Simulation summary

HLE17 gives MnCo2Ga3 (P4/mmm) (-3.6% biaxial strain in the (110) plane) a theoretical band-gap energy of 0.0 eV. DD-r²SCANH predicts that rhombohedral Br1 H3 S1 (R3m, #160) has a theoretical band-gap energy of 6.9 eV. GFN1-xTB (tight binding) predicts that orthorhombic Mo1 S3 (Imma, #74) ((001) biaxial strain, ε = +2%) has a theoretical band-gap energy of 0.0 eV. DFT-LDA predicts that monoclinic Br3 Li1 Sn1 (P2₁/m, #11) (sheared by +3.38% between the [100] and [010] axes) has a theoretical band-gap energy of 2.3 eV. v2-sregTM gives trigonal Mg3 Mn3 Se4 Te2 (P3m1, #156) ((0001) biaxial strain, ε = +2%) (remark: not the ground state) a theoretical band-gap energy of 0.5 eV. M06-SX predicts that monoclinic Ca1 O5 Te1 Zn1 (C2/c, #15) has a theoretical band-gap energy of 4.4 eV. HSE12 predicts that monoclinic Lu2 Se3 (P2₁/m, #11) has a theoretical band-gap energy of 1.8 eV. HSE predicts that tetragonal As4 In5 P1 (I4̄m2, #119) ((001) biaxial strain, ε = +2.4%) has a theoretical band-gap energy of 0.2 eV. r²SCAN+rVV10 gives H4SnNBr3 (R3) a theoretical band-gap energy of 1.9 eV. r²SCAN gives monoclinic Al4 Au1 Mg1 (C2/m, #12) a theoretical band-gap energy of 0.0 eV. WC gives tetragonal As2 Cd1 (I4₁22, #98) (ε_biax = -3% in the (001) plane, all other strains zero) (remark: doubtful: the gap is so narrow that the bands may be crossed or inverted) a theoretical band-gap energy of 0.1 eV. Measurements on unstrained As2 Cd1 (I4122) find a band gap of 0.99 eV (300 K, optical absorption). r²SCANh gives COS (R3m) (at 3 GPa) a theoretical band-gap energy of 5.5 eV. BLYP gives rhombohedral Mg1 N2 V1 (R3̄m, #166) a theoretical band-gap energy of 0.0 eV. GGA-PBEsol gives Ba4Hf3PbO12 (P4/mmm) a theoretical band-gap energy of 1.2 eV. r²SCAN predicts that orthorhombic C3 Ge1 Sn1 Ta3 (Amm2, #38) has a theoretical band-gap energy of 0.0 eV. DFT-LDA gives LiNbO3-type ZnSnO3 (R3c) (+3% uniaxial strain along [1-100]) a theoretical band-gap energy of 1.3 eV. In the lab, unstrained ZnSnO3 (R3c) shows a band gap of 3.4 eV.